Calculated properties

LDA run on CdO7Si2Sn (C2) finished: electron effective mass = 0.36 m_e
PBE run on ILaO (P4/nmm) finished: electron effective mass = 0.82 m_e
PBEsol run on AgO3Ta (R-3c) finished: electron effective mass = 0.46 m_e
rSCAN run on Ba2O6PbZr (P4/mmm) finished: electron effective mass = 0.22 m_e
PBEsol+U run on O6SnTiY2 (R32) finished: electron effective mass = 4.29 m_e
AM05 run on ordered Hf0.5Zr0.5GeO4 (C2/m), uniaxial ε_[010] = +1.5%, ε⊥ = 0 finished: electron effective mass = 0.31 m_e
PBEsol run on ordered InAl0.5Ga0.5O3 (R3), pressurized to 6 GPa finished: electron effective mass = 0.24 m_e
PBEsol run on BGaN3Sc (P-3m1) finished: electron effective mass = 0.95 m_e
LDA run on cubic spinel Ge3N4 finished: electron effective mass = 0.18 m_e
PBEsol run on Ca2GeHfO6 (P4/mmm) finished: electron effective mass = 0.35 m_e
r²SCAN run on O6PbSnZr2 (Pmm2) finished: electron effective mass = 0.36 m_e
optB88-vdW run on Cl3P (R-3), pressurized to 1 GPa finished: electron effective mass = 1.61 m_e
PBEsol+D3 run on AlIn2N3 (P3m1), (0001) biaxial strain, ε∥ = +2%, ε⊥ = 0 finished: electron effective mass = 0.07 m_e
PBE+D4 run on ordered GaTe0.25Se0.75 (P3m1), +1.5% [1-100] uniaxial strain (remark: doubtful: the gap is so narrow that the bands may be inverted) finished: electron effective mass = 0.07 m_e
PBEsol run on NbReS8W2 (Pmm2), -0.8% [001] uniaxial strain finished: electron effective mass = 0.67 m_e
PBEsol run on GeO8Si2Zr (P-1), pressurized to 12 GPa finished: electron effective mass = 0.68 m_e
PBE run on ordered LiTa0.5Nb0.5O3 (R3) (remark: doubtful) finished: electron effective mass = 1.21 m_e
LDA run on corundum-type Ga2O3, -0.75% [1-100] uniaxial strain finished: electron effective mass = 0.24 m_e [experiment: Ga2O3 (alpha (corundum, rhombohedral), R-3c): electron mass 0.316 m_e (film, along c, infrared ellipsometry)]
PBE run on S4Tl2ZnZr (C2/m), (001) biaxial strain, ε∥ = +3%, ε⊥ = 0 finished: electron effective mass = 0.61 m_e
r2SCAN+rVV10 run on ordered W0.25Mo0.75Se0.5Te1.5 (P3m1), -1.2% (0001) biaxial strain (remark: doubtful) finished: electron effective mass = 0.74 m_e
PBEsol run on C2SiZr (P3m1), -0.8% (0001) biaxial strain finished: electron effective mass = 0.66 m_e
PBE run on MgS (P63mc) finished: electron effective mass = 0.25 m_e
r²SCAN run on Ga2InP3 (Cm), uniaxial ε_[100] = +2.25%, ε⊥ = 0 (remark: doubtful: the result may have an error that comes from the set-up or the analysis) finished: electron effective mass = 0.18 m_e
r2SCAN+D3(BJ) run on La3N3O4Si2 (I-4m2) finished: electron effective mass = 0.51 m_e
PBE run on HfO4Si (Ima2), -0.5% [100] uniaxial strain finished: electron effective mass = 0.81 m_e
MS2 run on ordered CuIn0.5Ga0.5O2 (P-3m1) (remark: doubtful: the gap is so narrow that the bands may be inverted) finished: electron effective mass = 0.47 m_e
LDA run on orthorhombic Se2Si (Ibam), (100) biaxial strain, ε∥ = +1%, ε⊥ = 0 finished: electron effective mass = 0.56 m_e
PBE run on Mg2CdZnO4 (P4/mmm) (remark: doubtful: the gap is so narrow that the bands may be inverted) finished: electron effective mass = 0.21 m_e
r2SCAN+D3(BJ) run on CO8Si3 (C2/m) finished: electron effective mass = 0.78 m_e
PW91 run on ScInN2 (P4/mmm) finished: electron effective mass = 0.09 m_e
PBEsol run on ordered ZnS0.5Se0.25Te0.25 (Pmm2), (010) biaxial strain, ε∥ = -3%, ε⊥ = 0 finished: electron effective mass = 0.14 m_e
PBEsol run on ordered Ba0.5Ca0.5TiO3 (I-42m), at the lattice parameters of SrCaTi2O6 finished: electron effective mass = 1.12 m_e